When InAl₃AsPSb₂ (Cm, #8) is calculated with HSE06, the volume per atom is 27 A^3/atom. When Hf₃Sn intermetallic (Pm-3n, #223) is calculated with SCAN+rVV10, the volume per atom is 21 A^3/atom. We ran PBEsol on Cd₂Zn₄Se₄STe (P1, #1) and found that its volume per atom is 24 A^3/atom. We ran PBEsol on In₂Al₂As₃Bi (R3m, #160) and found that its volume per atom is 27 A^3/atom. When unstrained SnO2 (P42/mnm) is measured, the volume is 11.97 Å³/atom (diffraction). When rutile stannic oxide (-1.2% axial strain in the [100] direction) is calculated with PBEsol, the volume per atom is 12 A^3/atom. We ran PBEsol on MgHg₃S₂Te₂ (Pm, #6) and found that its volume per atom is 29 A^3/atom. We ran r2SCAN on calcium zinc arsenide (Ca₂ZnAs₂) (Cmc2₁, #36) and found that its volume per atom is 24 A^3/atom. Experimentally, NaLiTe (Pnma) has a volume of 25.07 Å³/atom (diffraction). When NaLiTe (P4/nmm) is calculated with r2SCAN, the volume per atom is 25 A^3/atom.